AsBaMnP (#139) (-0.8% (110) biaxial strain) was studied in GGA-PBEsol, where its strain normal to the (110) plane equals 0.350 %.

Within LAK, GeSc4Te7 (#164) (-1.6% (0001) biaxial strain) is found to have a mean electron effective mass of 0.61 m_e.

O9PbSr2Ti3 (#123) (+0.5% (001) biaxial strain) was studied in PET-MAD-S 1.6 (machine-learned potential), where its volume equals 12.1 Å³/atom.

Measurements on CaS (NaCl type, Fm-3m) at ambient pressure find a smallest direct gap of 5.34 eV (single crystal, 2 K, direct gap at X point). oldhamite (calcium monosulfide) (at 6 GPa) was studied in GLLB-SC, where its calculated smallest direct gap equals 5.147 eV.

Within GGA-PBEsol, GeP2Sr (#156) (remark: doubtful) is found to have a density of states within about 0.2 eV of the Fermi level of 0.406 states/eV per atom.

Within GGA-PBE, cobalt mononitride (#216) (-3.6% [111] uniaxial strain) is found to have a density of states within about 0.2 eV of the Fermi level of 0.730 states/eV per atom, a mean Fermi velocity of 4.856 10⁵ m/s, an energy relative to the unstrained cell of 6.802 meV/atom and a uniaxial stress, positive in tension of -6.592 GPa.

Ba2BiO6Ta (#38) was studied in GGA-PBEsol, where its formation energy equals -2.50 eV/atom.

Within r²SCAN, Cd3Hg3Mg2Te8 (#16) is found to have a density of 5.961 g/cm³, a mean distance to the nearest neighbour of 2.814 Å, a lattice constant a of 6.525 Å, a lattice constant b of 6.553 Å, a lattice constant c of 13.09 Å and a mean distance from the Te site to its 4 nearest neighbours of 2.832 Å.

Within PET-MAD-S 1.6 (machine-learned potential), GaInPSb (#160) (-0.8% [0001] uniaxial strain) (remark: without LO-TO splitting) is found to have a highest zone-center phonon frequency of 335 cm-1.

GeSi4 (#160) was studied in GGA-PBEsol (remark: without LO-TO splitting), where its highest zone-center phonon frequency equals 495 cm-1.

KSn2AsBr2 (P-6m2) (+1.2% shear strain between [0001] and [11-20]) was studied in GGA-PBEsol (remark: without LO-TO splitting), where its highest zone-center phonon frequency equals 162 cm-1.

Within GGA-PBE, As2Ga3In3N4 (#156) (remark: doubtful: it includes the strain energy of another functional's geometry) is found to have a formation energy of 0.08 eV/atom.

InO7ScZn4 (#194) was studied in SevenNet-0 (machine-learned potential), where its bulk modulus equals 138 GPa.

Ge2O6Ti (#5) (-1.5% [001] uniaxial strain) was studied in GGA-PBEsol (remark: doubtful), where its hole mass (harmonic mean over directions) equals 3.617 m_e.

Within GLLB-SC, HfSi2C3 (P63mc) is found to have a mean electron effective mass of 0.97 m_e.

Within LDA, GaAl3B2N6 (Cm) is found to have a volume of 10.9 Å³/atom.

Within PET-OMAD-S (machine-learned potential), Hg2Pb6S3Se5 (#6) is found to have a formation energy of -0.43 eV/atom.

Within rev-vdW-DF2, SeSn2Te (#38) is found to have a volume of 29.5 Å³/atom.

Within GGA-PBEsol, O8V3Zr (#12) (-2% [010] uniaxial strain) is found to have a longest distance from Zr to its first shell of neighbours of 2.068 Å and a mean transverse strain of 0.717 %.

Al2GaInO6 (#146) (+2% (0001) biaxial strain) was studied in PBE+D3 (remark: doubtful), where its hole mass (harmonic mean over directions) equals 1.826 m_e.

Na6SbBi (P-6m2) (on the lattice of Na6AsBi) was studied in GGA-PBE, where its mean distance to the nearest neighbour equals 3.079 Å and its mean distance from the Sb site to its 11 nearest neighbours equals 3.267 Å.

Experimentally, CrInO3 (Pnma) has an ordered moment of 2.5 μB (for Cr, 1.5 K, neutron powder diffraction). Within GGA-PBE, CrInO3 (#33) (alternating spin-up and spin-down (010) planes) is found to have a largest spin moment on one atom of 2.331 μB and an energy relative to the ferromagnetic start of -21.29 meV per Cr atom.

As measured, GaP (F-43m) has a highest zone-centre phonon of 364.8 cm⁻¹ (far-infrared ellipsometry). zinc-blende gallium monophosphide was studied in PET-OMAD-S (machine-learned potential) (remark: without LO-TO splitting), where its highest zone-center phonon frequency equals 347 cm-1.

Al5Co2Cu (#6) was studied in GGA-PBEsol, where its density equals 5.066 g/cm³, its mean distance to the nearest neighbour equals 2.449 Å, its lattice constant a equals 4.341 Å, its lattice constant b equals 2.808 Å, its lattice constant c equals 8.728 Å and its β of the conventional cell equals 103.0 °.

Within r²SCAN, Cd2AsI (R3m) (remark: doubtful: it includes the strain energy of another functional's geometry) is found to have a formation energy of -0.40 eV/atom.

Within rigid-ion Morse (force field), Mg2O3Zn (#71) (+1% (010) biaxial strain) is found to have an energy relative to the unstrained cell of 1.863 meV/atom and a mean in-plane stress, positive in tension of 3.097 GPa.

Ga2O6ScY (#14) was studied in GGA-PBEsol, where its volume equals 11.6 Å³/atom.

Within GGA-PBEsol, Rh3Si2 (#164) (+3% (10-10) biaxial strain, out-of-plane dimension fixed) is found to have a density of states within about 0.2 eV of the Fermi level of 0.271 states/eV per atom, an energy relative to the unstrained cell of 33.74 meV/atom and a mean in-plane stress, positive in tension of 12.32 GPa.

AsFH4 (#186) was studied in GGA-PBE, where its calculated band gap equals 4.92 eV.

In the lab, unstrained WMoS4 (alloy, P63/mmc) shows a band gap of 1.4 eV (photoluminescence at ambient conditions). WMoS4 (P-6m2) (+0.75% biaxial strain in the (0001) plane) was studied in HSEsol, where its calculated band gap equals 1.32 eV.

In the lab, unstrained CaTiO3 (I4/mcm) shows a volume of 11.76 Å³/atom (298 K, diffraction). Within GGA-PBE, tetragonal CaTiO3 (I4/mcm) (-1% uniaxial strain along [110]) is found to have a volume of 11.4 Å³/atom.

Measurements on ZnS0.4Se0.6 (alloy, F-43m) find a band gap of 2.83 eV (film, optical transmittance). S2Se3Zn5 (#119) (+1% (100) biaxial strain) was studied in HSE, where its calculated band gap equals 2.44 eV.